DFT results

formula  space group  case  method  result  measured
Li3VO4  Pnma  -1.5% uniaxial strain along [001]  B3LYP  computed band gap 5.79 eV  unstrained Li3VO4 (Pmn21): optical gap 3.87 eV (single crystal, UV-visible transmission edge)
tetragonal ZnSnO2  No. 99  -  LDA  lowest q = 0 optical phonon frequency ν_opt (minus sign if imaginary) 155.9 1/cm  -
La2ScTiO6  P4/mmm  -  MACE-MPA-0 (machine-learned potential)  cell volume per atom 12.9 A^3/atom  -
monoclinic RuIrGeSi  No. 4  -  r2SCAN+rVV10  density of states N(E) averaged over approximately E_F ± 0.2 eV 0.665 states/eV per atom  -
Ni2TeO6  P42/mnm  -  MACE-MPA-0 (machine-learned potential)  lowest q = 0 optical phonon frequency ν_opt (minus sign if imaginary) 106.5 1/cm  -
tetragonal CoAu3AgCd3  No. 99  -2.4% uniaxial strain along [001]  GGA-PBE  net magnetic moment μ 0.19 Bohr magnetons per atom  -
tetragonal In2PSb  No. 115  -  LDA  cell volume per atom 28.6 A^3/atom  -
cubic RbPbBr3  Pm-3m  -  GGA-PBE  bulk modulus B 19 GPa  -